First-principles data

Task: estimate the HSE result for elpasolite Cs2LiYCl6 in Fm-3m.
Answer: calculated smallest direct gap 6.424 eV
Experiment gives Cs2LiYCl6 (Fm-3m) a band gap of 7.5 eV (estimate from optical spectroscopy).

Task: estimate the r²SCAN result for Ti2Te in P63/mmc.
Answer: density 6.126 g/cm³, mean distance to the nearest neighbour 2.783 Å, lattice constant a 3.419 Å, lattice constant c 11.96 Å and mean distance from the Te site to its 6 nearest neighbours 2.783 Å

Q: What does HSE06+BSE give for TlPbCsCl6 in P312 (+2% biaxial strain parallel to (11-20))?
A: The binding energy of the lowest direct exciton is 1.442 eV.

Q: What does LDA give for CaGa2O4 in Fd-3m?
A: The mean electron effective mass is 0.31 electron masses.

Q: What does PET-OMat-S (machine-learned potential) give for LaMg3 in Pm-3m?
A: The volume is 28 Å³ per atom.
Measurements on LaMg3 (Fm-3m) find a volume of 26.29 Å³/atom (diffraction).

Q: What does HSE give for ordered In0.8Ga0.2P in I-4 (-3% uniaxial deformation along [100])?
A: The lowest optical phonon at the zone centre (negative if imaginary) is 81.49 cm⁻¹.

Task: estimate the HSE result for ordered Ba0.25Sr0.75O in Cmmm.
Answer: calculated band gap 4.2 eV

Q: What does GGA-PBEsol give for Lu3C in Immm?
A: The formation energy is -0.2 eV per atom.

Q: What does PET-OMAD-S (machine-learned potential) give for PbB2SnO6 in R-3 (+2% uniaxial deformation along [0001])?
A: The energy relative to the unstrained cell is 1.072 meV/atom and the uniaxial stress, positive in tension is 1.520 GPa.

Task: estimate the GGA-PBEsol result for Al3Fe4 in I4/mmm (+1.5% uniaxial deformation along [001]).
Answer: volume 12 Å³ per atom

Task: estimate the GGA-PBEsol result for PdHfGe in P-6m2.
Answer: volume 16 Å³ per atom

Q: What does GAM give for TaGeSi in Fdd2 (remark: doubtful: it relaxed to a cell whose proportions differ from the given one's by over 8%)?
A: The formation energy is -0.6 eV per atom.

Q: What does HSE give for Al2ZnCdLa in I-4m2?
A: The bulk modulus is 68 GPa.

Task: estimate the r²SCAN result for Ta2BaP2 in I4/mmm (at the lattice parameters of BaV2P2).
Answer: density of states within about 0.2 eV of the Fermi level 0.356 states/eV per atom, Drude plasma energy (mean over directions) 4.398 eV, Drude plasma energy (in the basal plane) 5.070 eV, Drude plasma energy (along c) 2.574 eV, resistivity times mean free path, ρλ (mean over directions) 17.81 10⁻¹⁶ Ω m² and resistivity times mean free path, ρλ (in the basal plane) 14.56 10⁻¹⁶ Ω m²

Task: estimate the GGA-PBEsol result for CdPt2Sr2 in Immm.
Answer: formation energy -0.7 eV per atom

Task: estimate the MACE-MPA-0 (machine-learned potential) result for InZn2Ti3 in Cmmm.
Answer: bulk modulus 110 GPa

Q: What does GGA-PBEsol give for Ag2NaLiI4 in I-42m?
A: The hole mass (harmonic mean over directions) is 0.662 m_e, the shear modulus (Hill average) is 3.62 GPa, the Young's modulus (Hill average) is 10.24 GPa, the elastic constant C11 is 24.79 GPa, the elastic constant C12 is 20.04 GPa and the elastic constant C13 is 18.16 GPa.

Q: What does rigid-ion Morse (force field) give for SnTi2Sr3O9 in P-3m1 (-1.2% uniaxial deformation along [11-20])?
A: The volume is 12 Å³ per atom.

Task: estimate the LDA result for PtNO2F6 in Cmmm (under an applied pressure of 4.5 GPa).
Answer: net magnetic moment 0.1 μB per atom

Task: estimate the HSE06+D3(BJ) result for Mo4TeSSe6 in Cm.
Answer: formation energy -0.7 eV per atom

Task: estimate the HSEsol result for In3B2As5 in Imm2.
Answer: mean electron effective mass 0.09 electron masses

Q: What does AM05 give for AlTi7N2 in Fm-3m?
A: The density of states within about 0.2 eV of the Fermi level is 1.022 states/eV per atom.

Task: estimate the MACE-MPA-0 (machine-learned potential) result for Heusler AlCo2Nb ((001) plane strained biaxially by +1.6%, remaining dimensions unchanged).
Answer: energy relative to the unstrained cell 8.541 meV/atom and mean in-plane stress, positive in tension 6.278 GPa

Q: What does r²SCAN give for Ti3NbCN3 in P3m1?
A: The calculated band gap is 0.0 eV.

Q: What does GGA-PBEsol give for Zn6S3TeSe2 in C2?
A: The longitudinal speed of sound in a polycrystal is 4.666 km/s, the transverse speed of sound in a polycrystal is 2.467 km/s and the elastic Debye temperature is 294.9 K.

Q: What does r2SCAN+D4 give for ZnCN2 in I-42d?
A: The calculated smallest direct gap is 4.293 eV.

Q: What does r2SCAN+rVV10 give for CoFeNbSi in F-43m?
A: The net magnetic moment is 0.5 μB per atom.

Task: estimate the r²SCAN result for GeSi5 in Imm2 (at 6 GPa).
Answer: lowest optical phonon at the zone centre (negative if imaginary) 116.9 cm⁻¹, mean lattice thermal conductivity at 300 K 70.06 W/(m K) and mean lattice thermal conductivity at 300 K with a single isotope of each element 77.14 W/(m K)

Q: What does r2SCAN-L give for Au4Pd2Ba in I4/mmm (remark: doubtful: it includes the strain energy of another functional's geometry)?
A: The formation energy is -0.4 eV per atom.

Q: What does PET-OMat-S (machine-learned potential) give for Mo2HfC2N in P3m1?
A: The formation energy is -0.5 eV per atom.

Q: What does GGA-PBEsol give for Sr2BN2H in R-3m?
A: The bulk modulus is 41 GPa.

Q: What does r²SCAN give for Zn4CuPd in C2/m?
A: The density of states within about 0.2 eV of the Fermi level is 0.262 states/eV per atom, the Drude plasma energy (mean over directions) is 8.381 eV and the resistivity times mean free path, ρλ (mean over directions) is 8.275 10⁻¹⁶ Ω m².